DFT results

* ordered Ba₀.₅Sr₀.₅ in Fd3̄m, No. 227: HSE theoretical band-gap energy 0.0 eV
* La-Ag-Zn compound La₃Ag₂Zn, thin film exposing the (110) face, about 11 Å thick ({110} on the underlying cubic axes), with Y for the outermost La: HSE theoretical band-gap energy 0.0 eV
* V-Cr-Mn compound V₂CrMn in Fm3̄m, No. 225, (110) slab, 8.1 Å film: HSE theoretical band-gap energy 0.0 eV
* barium tin telluride (BaSn₂Te₃) in P3̄m1, No. 164, (101̄0) slab, 15.9 Å film: HSE theoretical band-gap energy 1.0 eV
* ordered In₀.₅Al₀.₅Sb in P4̄m2, No. 115, (100) slab, 15.7 Å film: PBEsol+D3 theoretical band-gap energy 0.6 eV
* calcium magnesium germanide (CaMgGe) in P4/nmm, No. 129: evGW0@r²SCAN theoretical band-gap energy 0.6 eV
* MgPtIn, (100) film, about 14 Å thick, with Ga for the outermost In: HSE theoretical band-gap energy 0.0 eV
* Hf₂ZrS₄Se₂ in C2, No. 5, 2D slab, 1 layer: HSEsol theoretical band-gap energy 1.7 eV
* Mg-Y-Cu compound MgYCu₂ in Fm3̄m, No. 225, (110) slab, 4.6 Å film: HSE theoretical band-gap energy 0.0 eV
* hafnium titanium tin sulfide (HfTiSnS₆) in Cm, No. 8: r²SCANh (remark: doubtful: the k-points may have missed a band edge, or a crossing of bands) theoretical band-gap energy 1.5 eV
* Ti-Nb-Mo compound TiNb₂Mo₃ in Amm2, No. 38, (010) slab, 11.4 Å film: HSE theoretical band-gap energy 0.0 eV
* NiAs-type nickel polonide, (101̄0) slab, 10.8 Å film: r²SCAN theoretical band-gap energy 0.0 eV
* Ba-Sr-Mg compound Ba₅Sr₄Mg in P4/mmm, No. 123, (101) slab, 17.2 Å film: HSE theoretical band-gap energy 0.0 eV
* Ca2NH in Fd-3m: TASK theoretical band-gap energy 3.0 eV
* Sr-Ni compound Sr₂Ni₃ in P3̄m1, No. 164, (101̄0) slab, 10.5 Å film: r²SCAN theoretical band-gap energy 0.0 eV
* Ti-Pt compound TiPt₅ in Cmmm, No. 65: r²SCAN+SOC theoretical band-gap energy 0.0 eV
* Sc₃BiSe₄TeS in Cm, No. 8: HSE theoretical band-gap energy 1.9 eV
* K₄InBr₂Cl₃ in C2/m, No. 12: HSE12s theoretical band-gap energy 4.0 eV
* titanium platinum nickel silicide (Ti₃Pt₂NiSi₃) in P3m1, No. 156, (112̄0) slab, 8.1 Å film: r²SCAN+rVV10 theoretical band-gap energy 0.2 eV
* PtSSe in Cm, No. 8, 2D slab, 1 layer: HSE06+D3 theoretical band-gap energy 2.3 eV
* In₂TeMoO₈ in Cmmm, No. 65, (010) slab, 10.4 Å film: HSE theoretical band-gap energy 0.4 eV
* PtNi2Ge4 in R-3m, (10-11) surface, 9.8 Å film: DFT-LDA theoretical band-gap energy 0.0 eV
* MoAs2 in C2/m, (110) surface, 6.1 Å film: HSE theoretical band-gap energy 0.0 eV; vs measured: bulk MoAs2 (C2/m): band gap = 0 eV (a metal, no gap)
* α-PbO2-type tin dioxide, (110) slab, 11.0 Å film: HSE theoretical band-gap energy 2.9 eV; vs measured: SnO2 (Pbcn): band gap = 3.74 eV (film, optical transmission)